DFT results

trigonal Te (No. 152) (+0.8% biaxial strain in the (0001) plane) was studied in r²SCAN+D3(BJ)-ATM, where its volume equals 35.1 Å³/atom. In experiments on unstrained Te (P3121), the volume is 33.99 Å³/atom (diffraction).
Within PBE, ordered InSe0.125S0.125Te0.75 (No. 35) (+1.5% uniaxial strain along [010]) is found to have a volume of 32.9 Å³/atom.
Within GFN1-xTB (tight binding), α-Ga2O3 (No. 167) (-1% biaxial strain in the (0001) plane) is found to have a volume of 10.3 Å³/atom. As measured, unstrained Ga2O3 (C2/m) has a volume of 10.44 Å³/atom (273 K, diffraction).
Within SevenNet-l3i5 (machine-learned potential), MnCoNi2 (No. 12) is found to have a volume of 11.0 Å³/atom.
ordered In0.2Ga0.4Al0.4N (No. 160) (-1.5% uniaxial strain along [1-100]) was studied in MACE-MPA-0+D3(BJ) (machine-learned potential), where its volume equals 11.7 Å³/atom.
Within PET-OMat-S (machine-learned potential), CoFe (No. 12) is found to have a volume of 11.4 Å³/atom. In the lab, CoFe (Pm-3m) shows a volume of 11.66 Å³/atom (diffraction).
Pt2InP (No. 31) was studied in PBEsol, where its volume equals 16.8 Å³/atom.
Within r²SCAN, rock-salt ScC is found to have a volume of 12.8 Å³/atom.